tetragonal BaBiLi2P (space group I4mm, no. 107) by MS-PBEl → N(E) within ~0.2 eV of E_F 0.101 states/eV per atom
trigonal Ba2IP (space group P-3m1, no. 164) by PET-OMat-S (machine-learned potential) → B_0 23 GPa
In3GaAlSb5 (space group R3m) by PET-OMAD-S (machine-learned potential) → formation enthalpy -0.1 eV per atom
tetragonal CuPt4 (space group I4/m, no. 87) by MACE-MPA-0 (machine-learned potential) → lowest optical-branch frequency at the BZ center (negative for an imaginary mode) 82.44 1/cm
cubic CsRbTeZn (space group F-43m, no. 216) by PET-OMat-S (machine-learned potential) (remark: without LO-TO splitting) → maximum zone-center phonon frequency (no LO-TO splitting) 70 1/cm
ThCr2Si2-type As2BaRu2 (space group I4/mmm, no. 139) by PBEsol → calculated E_g 0.0 eV; vs experimental value: band gap 0 eV (metallic, no gap)
rhombohedral As3In5NSb (space group R3m, no. 160) by optB88-vdW → calculated E_g 0.0 eV
trigonal ordered Cd0.75Hg0.25S0.5Te0.5 (space group P3m1, no. 156), +2% [0001] uniaxial strain by PBEsol (remark: without LO-TO splitting) → maximum zone-center phonon frequency (no LO-TO splitting) 269 1/cm
trigonal AlBaHSn (space group P3m1, no. 156), keeping the SrAlSnH lattice by HSE06 → calculated E_g 1.2 eV
Cu3Au-type Ir3Ti by HSE06 → formation enthalpy -0.9 eV per atom
K2NaAs (space group F-43m) by r2SCAN → volume 29 Å³ per atom
tetragonal ordered Ta0.125Nb0.875 (space group P4/mmm, no. 123) by MACE-MPA-0 (machine-learned potential) → volume 18 Å³ per atom
CdS (space group R3m), +2.25% biaxial strain in the (0001) plane by PBEsol (remark: without LO-TO splitting) → maximum zone-center phonon frequency (no LO-TO splitting) 286 1/cm; vs experimental value: CdS (F-43m): highest zone-centre phonon 246 cm⁻¹ (film, 4.1 nm, 100 K, in situ resonant Raman)
orthorhombic Al2Cd2O5 (space group Ima2, no. 46) by HSE06 → calculated E_g 2.5 eV
triclinic AlCdGaSSe3 (space group P1, no. 1), (001) biaxial strain, ε = -2% by SevenNet-0 (machine-learned potential) (remark: without LO-TO splitting) → maximum zone-center phonon frequency (no LO-TO splitting) 388 1/cm
orthorhombic AgNaSe6Sr2Y2 (space group Amm2, no. 38) by MVS → calculated min. direct gap 2.314 eV
InGa5AlSb7 (space group R3m) by PBEsol (remark: without LO-TO splitting) → maximum zone-center phonon frequency (no LO-TO splitting) 318 1/cm
monoclinic ordered K0.5Na0.25Li0.25CuSe (space group C2/m, no. 12) by HISS → transverse acoustic velocity v_T in polycrystalline form 2.256 km/s, θ_D^el 269.4 K
orthorhombic N4Ti3W (space group Pmm2, no. 25) by PBEsol (remark: without LO-TO splitting) → maximum zone-center phonon frequency (no LO-TO splitting) 664 1/cm
rhombohedral ordered SnS0.4Se0.4Te0.2 (space group R3m, no. 160), (10-10) biaxial strain, ε = +1.2% by HSE03 → calculated E_g 0.2 eV
tetragonal LaPb2 (space group I4_1/amd, no. 141) by r²SCAN+rVV10 → N(E) within ~0.2 eV of E_F 0.519 states/eV per atom
GaAl3N4 (space group P-43m) by evGW0@r²SCAN → calculated min. direct gap 5.112 eV; vs experimental value: GaAl3N4 (alloy, P63mc): band gap 5.2 eV (film, doped, 295 K, photoluminescence)
tetragonal O4SiW (space group I4_1md, no. 109) by HSE06 → formation enthalpy -2.1 eV per atom
YAlCO (space group P63mc) by LDA → conduction-band effective mass 0.45 m0